First-principles data

| Compound | Space group | Case | measured | Theory | Result |
|---|---|---|---|---|---|
| cubic ScF3 | #221 | uniaxial strain ∥ [110]: -2% | unstrained ScF3 (Pm-3m): volume 16.15 Å³/atom (300 K, diffraction) | DFT (LDA) | atomic volume 15.5 Å³ per atom |
| monoclinic ScYN2 | #12 | - | - | DFT-PBEsol | theoretical bandgap 0.00 eV |